Computed values

Formula, Symmetry, Case, Functional, Remark, Result, experimental value
Li₂SnTe₃, "C2/m, monoclinic", -, HSE, -, calculated least direct gap 0.43 eV, -
CeFe2Ge2, I4/mmm, (001) surface, RPBE, -, adsorption energy of O by RPBE -1.46 eV, -
Ni3Sb2Se2, R-3m, "(0001) surface, no spin", r²SCAN, -, work function 5.33 eV, -
HgTi, "P4/nmm, tetragonal", -, r2SCAN+rVV10, -, formation energy -0.07 eV/atom, -
As₂BaV₂, "I4/mmm, tetragonal", -, r²SCAN, -, volume 22.2 Å³/atom, -
"WS₂ containing 10^20.6 Ta atoms/cm³, grown at 950 °C and anion richness 0.8 (0 = anion-poor, 1 = anion-rich)", -, -, our DFT code (r2SCAN), an upper limit, log10 of the compensating charge per cm³ 12, -
"MoS2, doped with 10^19 cm⁻³ Nb, grown at 1100 °C with anion share 0.85", -, -, VASP (PBEsol with hybrid band edges), -, log10 of the holes per cm³ 17.83; acceptor level 0.177 eV; log10 of the solubility per cm³ 20.52; supersaturation -0.954 eV, -
PbTiO4, P21/c, -, r²SCAN, -, density 7.31 g/cm³; energy above competing phases 65 meV/atom; cohesive energy 5.22 eV/atom, -
"H/Ge₁Si₂/H (holes, p_s = 2.1×10¹³ cm⁻²)", -, -, "VASP (PBE, rigid bands)", -, Stark shift of the gap 90 meV; gate voltage -1.49 V; capacitance-equivalent thickness 1.72 nm, -
IrLiS₂, "P3̄m1, trigonal", face: (0 0 1), "PET-OMat, on slabs that it relaxed and DFT didn't", -, "mean surface energy of the equilibrium shape, from slabs that a learned potential alone relaxed 0.67 J/m²; share of the equilibrium shape on its main form of face, from slabs that a learned potential alone relaxed 35 %; flatness of the equilibrium shape, from slabs that a learned potential alone relaxed 1.75; elongation of the equilibrium shape, from slabs that a learned potential alone relaxed 1; sphericity of the equilibrium shape, from slabs that a learned potential alone relaxed 0.87; share of the equilibrium shape on {001}, from slabs that a learned potential alone relaxed 26 %", -
"Si: silicon with 1 Al, 1 Si and 1 H added, in charge state +2, structure 8c13a0", -, -, our DFT code (PBEsol), -, energy from the start -0.25 eV, -
cubic (3C) AlGaN₂ film 5 microns thick with a dopant density of 1.8 x 10^16 cm^-3, -, -, Band-to-band tunnelling model with HSE06 gap and PBE momentum matrix elements, -, log10 of the tunnelling current at breakdown -14.5 A/cm², -
AlInO₆W, "P312, trigonal", -, r2SCAN+rVV10, -, volume 10.4 Å³/atom, -
ClCo₂Pr₂Si₂, "P4̄m2, tetragonal", -, r²SCAN, 4f moments left out, net magnetic moment 0.00 μB/atom, -
AcPdGe2, Immm, -, r²SCAN, -, formation energy -0.78 eV/atom, -
lithium aluminum ditelluride (LiAlTe₂), "Pnma, orthorhombic", -, r2SCAN+rVV10, -, net magnetic moment 0.00 μB/atom, -
CeRhGe, Pnma, -, r²SCAN, -, volume 19.5 Å³/atom, volume = 19.69 Å³/atom (diffraction)
YZrTi2Si2, P4/nmm, -, "PET-OMat, quasi-harmonic to first order, on a structure that the potential relaxed and DFT didn't", -, thermal expansion along c at 300 K by a learned potential 11.5 10⁻⁶/K, -
GaHf11N12, Amm2, -, r²SCAN, -, calculated band gap 0.00 eV, -
Ge₂IrLa, "Immm, orthorhombic", -, GGA-PBEsol, -, volume 20.0 Å³/atom, -
CeZrOs4, P-3m1, (01-12) surface, GGA-PBE, -, surface energy 2.08 J/m2, -
"GaN with 5% AlN, doped with 10^16.3 cm⁻³ Mg, grown at 1050 °C with anion share 1", -, -, VASP (PBEsol), -, acceptor level 0.219 eV, -
Ba3MgNb2O9, P-3m1, -, r²SCAN, -, density 6.18 g/cm³; energy above competing phases -58 meV/atom; cohesive energy 6.30 eV/atom, "density = 6.236 g/cm³ (1:2 ordered hexagonal perovskite, theoretical density from lattice parameters)"
fluorite-type cobalt disilicide, "Fm3̄m, cubic", "(111) slab, ISPIN = 1", GGA-PBE, -, work function 5.08 eV, CoSi2 (Fm-3m): work function = 4.4 eV
spinel magnesium thioindate, -, H in an interstitial position, "the study of a defect (r2SCAN+rVV10, against HSE06's band edges)", -, "defect's formation energy in mid-gap, under the growth that favours it 1.10 eV", -
AlMoO₈Re, "P3m1, trigonal", "ion: Cr3+, site: Al", NEVPT2, -, energy of Cr³⁺'s ⁴T2 band 2.01 eV; energy of Cr³⁺'s ⁴T1(F) band 3.02 eV, -
AlGa₂O₆Sc, "R3, rhombohedral", -, r²SCAN, -, density 5.20 g/cm³; energy above competing phases 55 meV/atom; cohesive energy 5.79 eV/atom, -
Al₂Si₂Y, "P3̄m1, trigonal", (011̄2) slab, r²SCAN, -, surface energy 0.88 J/m2, -
Mg₃Pd₁₃Sb₂, "I4/mmm, tetragonal", -, r²SCAN, -, density 9.52 g/cm³; energy above competing phases -3 meV/atom; cohesive energy 4.03 eV/atom; states at Fermi level 0.25 per eV per atom, -
rubidium orthovanadate (Rb₃VO₄), "P2₁/m, monoclinic", -, r²SCAN, -, volume 20.3 Å³/atom, -
OH-functionalized Si(111) surface strained by −1%, -, -, VASP (PBE), -, grafting energy -0.518 eV per site; ionisation potential 4.28 eV, -
AsHf₂PV₂, "Cmmm, orthorhombic", -, r²SCAN, -, density 10.02 g/cm³; energy above competing phases 33 meV/atom; cohesive energy 5.72 eV/atom; states at Fermi level 0.56 per eV per atom, -